Mo4Nb2NiW [#123] (1/1 SL) was studied in PET-OMat-S (machine-learned potential), where its V/N equals 15.9 Å^3/atom.
Within PBE, InAlNSb [P3m1] is found to have a density of electronic states g(E) within roughly 0.4 eV on either side of the Fermi level of 0.231 states/eV per atom.
GeSi3Sn2 [#8] was studied in PBEsol, where its V/N equals 24.6 Å^3/atom.
Within PBE, Cu3IrNiPt [#156] (2/2 SL) is found to have a spin polarisation near the Fermi level of -17.65 %.
Within PET-OMAD-S (machine-learned potential), HgMgPtSi [#186] is found to have a G_H of 42.71 GPa, a modulus of elasticity (Hill average) of 113.2 GPa, a C11 of 194.7 GPa, a C12 of 111.4 GPa, a C13 of 62.17 GPa and a C33 of 141.0 GPa.
Within MS2, cubic perovskite cesium cadmium tribromide is found to have a calculated E_gap of 1.18 eV. Experimentally, CsCdBr3 (P63/mmc) has an optical gap of 4.1 eV (experimental value quoted from earlier work).
Within LDA, AsB4N2P [#160] (1/1 SL) is found to have a density of electronic states g(E) within roughly 0.4 eV on either side of the Fermi level of 0.052 states/eV per atom.
HfNbO4 [P21] was studied in PBE, where its average nearest-neighbor distance around Nb (CN = 7) equals 2.127 angstrom.
AlGaS3 [#9] was studied in PBE, where its average electron effective mass equals 0.31 m_0.
Within PBE, AlGaAsP [Pmm2] (4 + 4 superlattice) is found to have a hole eff. mass (directional harmonic avg.) of 0.242 m_0.
IrPt [P-6m2] (3 + 3 superlattice) was studied in WC, where its calculated E_gap equals 0.00 eV.
Within HSE06@PBE, AlCdGaS4 [#3] (2/2 SL) is found to have a calculated E_gap of 3.40 eV.